NaCo5O3F5 (Cm), +3% uniaxial strain along [010] / SevenNet-0 (machine-learned potential) (remark: not the ground state) / E_strained − E_unstrained 2.198 meV/atom / σ (uniaxial, tension positive) 1.947 GPa
SiZrO4 (#14), at 3 GPa / GGA-PBEsol / ρ 5.111 g cm⁻³ / ⟨dNN⟩ 1.823 Å / d_min(Zr–any atom) 2.027 Å [measured: SiZrO4 (zircon, I41/amd) at ambient pressure: density = 4.7 g/cm³ (mineral)]
AuInSe2 (gold indium selenide) (#156) / DFT-LDA / cell volume per atom 27 Å³ per atom
intermetallic ZrIn3 (#221) / GGA-PBEsol / polycrystalline Poisson's ratio ν (Hill average) 0.378 / polycrystalline P-wave velocity 3.697 km/s / vt (polycrystal) 1.635 km/s / θD from the mean sound velocity 196.6 K
intermetallic Mn5Sn3 (#193) / PET-OMat-S (machine-learned potential) / heat of formation 0.2 eV atom⁻¹
NaCdSb (sodium cadmium antimonide) (#62), +1.6% equibiaxial strain in (001), other strain components zero / GGA-PBEsol / ⟨dNN⟩ 2.999 Å / shortest Cd–neighbor distance in the first coordination shell 2.876 Å / longest Cd–X distance (X = first-shell neighbor) 2.979 Å
ordered CoSn0.5Si0.5 (#44) / GGA-PBEsol / N(E) within ~0.4 eV of EF 0.671 states/eV per atom
ordered SrHf0.5Zr0.5O3 (#225), at 3 GPa / GGA-PBEsol (remark: doubtful) / reciprocal of the direction-averaged inverse hole effective mass 1.239 m_e
RuNi2Ge (ruthenium nickel germanide) (#225), with the lattice vectors of RuNi2Sn / GGA-PBEsol / ⟨dNN⟩ 2.586 Å / avg. NN distance at the Ge site (8 neighbors) 2.586 Å
BaPbRu2O6 (barium lead ruthenium oxide) (#125) / HSE / calculated VBM–CBM gap 0.0 eV
MgNb2O6 (P42/mnm) / GGA-PBEsol / heat of formation -2.8 eV atom⁻¹ [measured: MgNb2O6 (Pbcn): formation enthalpy = -2576 kJ/mol (powder, DSC heat of reaction of MgO with Nb2O5)]
ordered Cd0.5Zn0.5S (#115) / GGA-PBEsol / ρ 4.605 g cm⁻³ / ⟨dNN⟩ 2.381 Å / unit cell dimension a 3.928 Å / lattice parameter c 5.653 Å / avg. NN distance at the S site (4 neighbors) 2.423 Å
intermetallic MoAl2 (#123), +1.5% equibiaxial strain in (001), other strain components zero / PET-OMat-S (machine-learned potential) (remark: without LO-TO splitting) / top zone-centre optical mode 358 1/cm
InGaSSe (R3m) / PBE+D3(BJ) / calculated lowest direct bandgap 0.580 eV
AuKH2O2 (#6) / SevenNet-0 (machine-learned potential) / cell volume per atom 14 Å³ per atom
Y2O3 (yttrium oxide) (#191) / GGA-PBE / ρ 4.004 g cm⁻³ / ⟨dNN⟩ 2.298 Å / unit cell dimension a 5.952 Å / lattice parameter c 3.053 Å / avg. NN distance at the Y site (6 neighbors) 2.298 Å [measured: Y2O3 (cubic, Mn2O3 type, Ia-3): density = 5.01 g/cm³ (X-ray cell dimensions)]
Zr3N2O3 (#63), -0.5% axial strain in the [001] direction / PBE0@PBE / calculated lowest direct bandgap 5.238 eV
HfPtS4 (hafnium platinum sulfide) (#10), -1.5% axial strain in the [001] direction / PBE+D3(BJ) (remark: without LO-TO splitting) / top zone-centre optical mode 350 1/cm
Ti2CrN3 (Immm), +1.6% biaxial strain in the (001) plane / optB86b-vdW / total magnetic moment per atom 0.3 μB/atom
cubic AlAs, (110)-plane biaxial strain: +0.8% / GGA-PBEsol (remark: doubtful) / electron effective mass m* 0.31 m_e [measured: unstrained AlAs (zinc blende, F-43m): electron mass = 0.71 m_e (density-of-states)]
BN, sheet, +0.75% biaxial strain in its plane / GGA-PBE / E_strained − E_unstrained 2.856 meV/atom / mean in-plane 2D stress (positive = tensile) 2.572 N/m
CaCsBr2I (#51) / GGA-PBE / Hill shear modulus 9.49 GPa / Young's modulus (Voigt–Reuss–Hill average) 24.16 GPa / polycrystalline Poisson's ratio ν (Hill average) 0.274 / polycrystalline P-wave velocity 2.881 km/s / vt (polycrystal) 1.609 km/s
α-AgSbS2 (#15), -0.75% axial strain in the [001] direction / GGA-PBE / cell volume per atom 25 Å³ per atom [measured: unstrained AgSbS2 (C2/c): volume = 23.17 Å³/atom (diffraction)]
Ge3SnZr2O9 (#65), at 12 GPa / r²SCAN / cell volume per atom 13 Å³ per atom
Zr3PbC2Ge2 (#35) / GGA-PBEsol / N(E) within ~0.2 eV of EF 0.573 states/eV per atom
HfZrTiS6 (hafnium zirconium titanium sulfide) (#156) / r²SCAN / cell volume per atom 18 Å³ per atom
intermetallic LaHg5 (#191) / r²SCAN / calculated VBM–CBM gap 0.0 eV
PtSSe, sheet, in-plane strain: +1.6%, biaxial / GGA-PBE / calculated lowest direct bandgap 1.554 eV
Hg3Bi2 (Pn-3m) / SevenNet-0 (machine-learned potential) / cell volume per atom 36 Å³ per atom
intermetallic MnFeNi (#44), (001)-plane biaxial strain: -2.4% / MEAM (force field) / cell volume per atom 12 Å³ per atom
Sn4S7Se (R3m), +3.6% biaxial strain in the (0001) plane / PW91 (remark: doubtful) / reciprocal of the direction-averaged inverse hole effective mass 0.765 m_e
GdLuO3 (P3m1) / GGA-PBE / total magnetic moment per atom 1.4 μB/atom